First-principles data

Mn (space group Fm-3m), (311) surface, 13.6 Å film by DFT (r2SCAN) (remark: doubtful) -> work function Φ 4.47 eV [experiment: Mn (I-43m): work function 3.91 eV (thermionic)]
strontium platinum arsenide (SrPtAs) (space group P6_3/mmc), (11-20) surface, film 8.6 angstroms in thickness by revPBE -> work function Φ 3.31 eV
AlB2-type magnesium diboride (space group P6/mmm), (11-20) surface, film 9.1 angstroms in thickness by vdW-DF-cx -> work function Φ 4.25 eV
hcp Tb (space group P63/mmc), (0001) surface, 5.6 Å film by DFT (PBE) -> work function Φ 3.46 eV [experiment: Tb (P63/mmc): work function 3 eV (quoted in a compiled table of the elements' work functions)]
B31 nickel monosilicide, (100) surface, film 7.8 angstroms in thickness by DFT (PBE) -> work function Φ 4.84 eV [experiment: NiSi (Pnma): work function 4.84 eV (approximate value)]
Co2PBr (space group P-6m2), (11-20) surface, film 6.4 angstroms in thickness by DFT (PBEsol) -> work function Φ 5.00 eV
indium bismuthide, (100) film, ca. 10 Å thick, outermost bismuth exchanged for antimony by DFT (r2SCAN) -> work function Φ 4.18 eV
Pd3CuSn4 intermetallic (space group P-3m1), (10-10) surface, film 3.6 angstroms in thickness by optB88-vdW -> work function Φ 4.44 eV
TaW2Ge2Si4 (space group Cm), (010) surface, 4.6 Å film by DFT (PBEsol) -> work function Φ 4.58 eV
orthorhombic tantalum nickel selenide, sheet, layer count 2 by DFT (PBE) -> work function Φ 4.89 eV
antifluorite diberyllium boride, (311) surface, film 11.0 angstroms in thickness by DFT (PBE) -> work function Φ 4.85 eV
CrGeTe2, (10-10) film, ≈11-Å-thick layer with the outermost Te substituted by S, indices in the ordered crystal's lattice basis by DFT (PBE) -> work function Φ 4.58 eV
hafnium molybdenum arsenide (HfMoAs4) (space group Cm), (010) surface, film 8.4 angstroms in thickness by DFT (PBEsol) -> work function Φ 4.50 eV
niobium tungsten oxide (NbWO4) (space group I-4m2), (100) surface, film 6.0 angstroms in thickness by DFT (PBE) -> work function Φ 4.15 eV
chromium(II) fluoride (space group P2_1/c), (010) surface, film 11.6 angstroms in thickness by SCAN -> work function Φ 3.92 eV
MnSnGe (space group P4/nmm), (100) surface, 6.5 Å film by WC (remark: not the ground state) -> work function Φ 4.40 eV